Simulation summary

compound & space group & system & functional & result & observed \\
\hline
Ga5Al3S8 & P3m1, trigonal & - & PBE+D3(BJ) & calculated bandgap energy 1.25 eV & - \\
TiC2O6 & C222, orthorhombic & - & PW91 & formation energy per atom -1.52 eV/atom & - \\
Cu2ZnPbS4 & I-42m, tetragonal & - & PET-OMAD-S (machine-learned potential) & Debye temperature derived from elastic moduli 260.4 K & - \\
Co2Ni2GeSi3 & Pm, monoclinic & -1.5% (001) biaxial strain & vdW-DF & calculated bandgap energy 0.00 eV & - \\
BaAl4 & I4/mmm, tetragonal & (001) biaxial strain, ε∥ = +4.5%, ε⊥ = 0 & DFT (LDA) & avg. NN distance rNN 2.893 angstrom; shortest Ba nearest-neighbour distance 3.572 angstrom; longest Ba–X distance (X = first-shell neighbor) 3.645 angstrom & - \\
L10 PtNi & P4/mmm, tetragonal & external pressure of 16 GPa & DFT-PBEsol & a 2.640 angstrom; lattice parameter c 3.464 angstrom; crystallographic density Dx 17.45 g cm⁻³; avg. NN distance rNN 2.547 angstrom; shortest Ni nearest-neighbour distance 2.547 angstrom; longest Ni–X distance (X = first-shell neighbor) 2.640 angstrom & - \\
HfTiO4 & P2_1, monoclinic & +0.8% (001) biaxial strain & DFT-PBEsol & calculated direct gap Eg,dir 2.579 eV & - \\
FeCoB2 & Pmn2_1, orthorhombic & -1% (010) biaxial strain & DFT-PBE & a 2.961 angstrom; cell parameter along the b axis 5.381 angstrom; lattice parameter c 3.919 angstrom; crystallographic density Dx 7.254 g cm⁻³; avg. NN distance rNN 1.950 angstrom; shortest Fe nearest-neighbour distance 2.120 angstrom & - \\
Ga4P2AsSb & R3m, rhombohedral & - & DFT-PBE & a 4.063 angstrom; lattice parameter c 39.91 angstrom; crystallographic density Dx 4.693 g cm⁻³; avg. NN distance rNN 2.439 angstrom & - \\
Co3NiCu3Zn & P-6m2, hexagonal & external pressure of 8 GPa & DFT-r2SCAN & calculated bandgap energy 0.00 eV & - \\
FePt2Ni4 & R-3m & -2.4% biaxial strain in the (0001) plane & PET-OMat-S (machine-learned potential) & average volume per atom 12.0 Å³ per atom & - \\
Pb5SnSe6 & P2/m, monoclinic & +0.8% (010) biaxial strain & DFT-r2SCAN & longest Sn–X distance (X = first-shell neighbor) 3.062 angstrom & - \\
LaGaSe3 & R3c & - & PBE+D3(BJ) & calculated bandgap energy 1.62 eV & - \\
RhPt2 & P-3m1, trigonal & +2.25% (0001) biaxial strain & DFT-PBEsol & calculated bandgap energy 0.00 eV & - \\
BaFe2SnO6 & R3, rhombohedral & - & PBE+U & magnetic moment 0.00 μB per atom & - \\
GaAlO3 & R32, rhombohedral & - & DFT (LDA) & calculated bandgap energy 3.87 eV & GaAlO3 (alloy, R-3c): band gap = 6.45 eV (film, XPS energy-loss onset) \\